Simulation summary

1. Sr2TiPbO6 [P21/c], N substituting for O (site 2 of 3), 1 in 24: SevenNet-0 (machine-learned potential) substitutional energy 4.59 eV
2. geikielite (TiMgO3) [R-3]: r2SCAN cell volume per atom 10.2 Å³ per atom [experimental value: volume = 10.25 Å³/atom (diffraction)]
3. YFeGe2 [R-3m], neutral Y vacancy, 32-atom cell, from the pure elements: r2SCAN (remark: not the ground state) formation energy 3.26 eV
4. orthorhombic CuIr2Sc3 [Cmmm], (100) surface, thickness t = 9.1 Å: r2SCAN mean distance to the closest neighbouring atom 2.696 Å, film thickness measured between the outermost atomic centers 7.232 Å, minimum nearest-neighbour distance 2.651 Å
5. La2YO3 [P-3m1], neutral Y-on-La antisite, 24-atom cell: r2SCAN near-Fermi-level density of states (DOS, window half-width ≈ 0.4 eV) 0.396 states/eV per atom
6. trigonal LaMg2As2 [P-3m1], (11-20) surface, thickness t = 10.9 Å: r2SCAN+SOC (remark: doubtful: it includes the strain energy of another functional's geometry) E_surf 0.94 J m-2
7. trigonal AuTi6As2 [P31m], neutral Ti vacancy (6-fold site), 27 atoms per supercell, pure elements as reference: mBEEF (remark: doubtful: it includes the strain energy of another functional's geometry) formation energy 1.93 eV
8. cubic Rh2ZrSc [Fm-3m], (110) surface, thickness t = 9.1 Å: HSEsol theoretical energy band gap 0.00 eV